Calculated properties

[r2SCAN] monoclinic La₃Ru₂Pb₃ (space group C2/m): mean radius of the first coordination shell around the lead site = 3.347 angstrom
[HSE12s] hexagonal V₂CTe (space group P6₃/mmc): lowest ω_opt(Γ) (< 0 if imaginary) = 69.96 cm-1
[LDA] rhombohedral Mg₄Zn₃O₇ (space group R3̄m), -2% biaxial strain parallel to (0001): harmonic mean of the directional hole effective masses = 1.135 m0
[PET-OMat-S (machine-learned potential)] tetragonal ordered Sn₀.₅Ge₀.₅Si₂N₄ (space group I4̄): elastic constant C44 = 153.6 GPa, Poisson's ratio (Voigt–Reuss–Hill average) = 0.276, Vickers hardness predicted by an empirical model = 17.04 GPa, polycrystalline P-wave velocity = 8.992 km s⁻¹, transverse elastic wave velocity in the polycrystal = 5.002 km s⁻¹, Debye temperature derived from elastic moduli = 747.2 K
[PBEsol] L12 TaIr3 (space group Pm-3m): elastic constant C44 = 277.5 GPa, Poisson's ratio (Voigt–Reuss–Hill average) = 0.237, polycrystalline P-wave velocity = 5.535 km s⁻¹, transverse elastic wave velocity in the polycrystal = 3.248 km s⁻¹, Debye temperature derived from elastic moduli = 438.2 K
[PBEsol] orthorhombic LaMn₂Si₂N (space group Cmmm), uniaxial [100] strain of +1%: maximum first-shell N–neighbour separation r_max = 1.983 angstrom, strain averaged over the two transverse directions = -0.179 %
[HSE12s] tetragonal UPdSb₂ (space group P4/nmm), biaxially strained by +3% in the (001) plane, cell otherwise fixed: calculated band gap E_g = 0.00 eV
[MS-PBEl] rhombohedral Sc₄Ag₂HgAl (space group R3̄m): near-Fermi-level density of states (DOS, window half-width ≈ 0.2 eV) = 0.685 states/eV per atom
[PBEsol] orthorhombic Ta₄Mo₃Ir (space group Pmmm), +0.8% biaxial strain parallel to (001): volume per atom = 16.3 A^3/atom
[EAM (force field)] tetragonal Ti₅Pd (space group P4/mmm), uniaxial ε_[001] = +1.6%, ε_⊥ = 0: E(ε) − E(0) = 1.733 meV per atom, axial stress under uniaxial loading (tensile positive) = 1.935 GPa
[MACE-MPA-0 (machine-learned potential)] SrNiGa6 (space group P4/mmm): shear modulus (VRH average) = 32.66 GPa, isotropic Young's modulus in the Voigt–Reuss–Hill (VRH) scheme = 83.06 GPa, elastic constant C11 = 103.4 GPa, elastic constant C12 = 28.39 GPa, elastic constant C13 = 41.88 GPa, elastic constant C33 = 118.1 GPa
[r²SCANh] rhombohedral CdS (space group R3m), external pressure of 6 GPa: calculated minimum direct energy gap = 2.392 eV [expt.: CdS (P63mc) at ambient pressure: band gap = 2.42 eV]